Calculated properties

r2SCAN+rVV10 gives rhombohedral Sc₂CI₂ in R3̄m a computed lowest direct bandgap of 1.35 eV.
DFT (PBEsol) gives tetragonal Zr₃Te in I4̄ a cell volume per atom of 22.2 Å³/atom.
DFT (PBE) gives cubic Hf₃CdC in Pm3̄m a crystal density of 11.91 g/cc, an energy above the convex hull of competing phases of 39 meV per atom, a cohesive energy Ec of 5.97 eV per atom and an electronic DOS g(EF) of 0.48 per eV per atom.
r2SCAN+D4 gives monoclinic Se₂Cl₂ in P2₁/c a cell volume per atom of 29.7 Å³/atom. Measurements on it find a volume of 29.72 Å³/atom (diffraction).
HSE06 with spin-orbit coupling gives NaBi3S2 in P-3m1 an energy gap Eg from HSE06 with spin-orbit interaction of 0.25 eV and a topological energy gap from the HSE06 hybrid functional of 0.25 eV.
r2SCAN with independent particles and optB86b-vdW's gap gives Bi(NH2)S in Immm an ion-clamped dielectric constant within the independent-particle approximation (IPA) of 12.63 and a polarization-dependent absorption edge shift of 0.93 eV.
DFT (r2SCAN) predicts that cubic Tb₂RuPt in Fm3̄m has a crystal density of 12.55 g/cc and an electronic DOS g(EF) of 0.406 per eV per atom.
r2SCAN, for the best-conducting or the mean polarisation gives orthorhombic YOs₂SiC in Cmcm an Epl of the lowest plasmon mode (best-conducting or average polarization) of 19.56 eV.
DFT (r2SCAN) gives tetragonal AgScSe₂ in P4̄2₁m a conduction-band density of states effective mass of 2.48 m_0, an electron effective mass in the lightest direction of 0.65 m_0, a maximum directional electron effective mass of 2.00 m_0, an energy separation to the next conduction band at the CBM of 0.19 eV, a density of states effective mass of holes mdh of 0.50 m_0 and a smallest principal effective mass of holes of 0.47 m_0.
DFT (r2SCAN) predicts that LiP in P21/c has a cell volume per atom of 15.7 Å³/atom. Experiment gives LiP (P21/c) a volume of 15.58 Å³/atom (diffraction).
DFT (r2SCAN) gives tetragonal LuPO₄ in I4̄2m a crystal density of 6.59 g/cc and a cohesive energy Ec of 6.34 eV per atom. Measurements on LuPO4 (I41/amd) find a density of 6.5 g/cm³ (single crystal, Ce-activated).
DFT (r2SCAN) predicts that cubic LiLu₃O₄ in Pm3̄m has a ΔHf of -3.00 eV per atom.
r2SCAN+rVV10 gives tetragonal Cs₂MgI₂Cl₂ in I4/mmm a ΔHf of -1.97 eV per atom.
r2SCAN+rVV10 predicts that tetragonal SrZnBiSb in I4/mmm has a ΔHf of -0.64 eV per atom.
DFT (r2SCAN) predicts that monoclinic H₂B₂P₂O₇ in C2/c has a crystal density of 2.38 g/cc, an energy above the convex hull of competing phases of 38 meV per atom and a cohesive energy Ec of 5.36 eV per atom.
DFT (r2SCAN) predicts that Rb2Pb2O3 in R-3m has an effective mass of electrons of 0.47 m_0.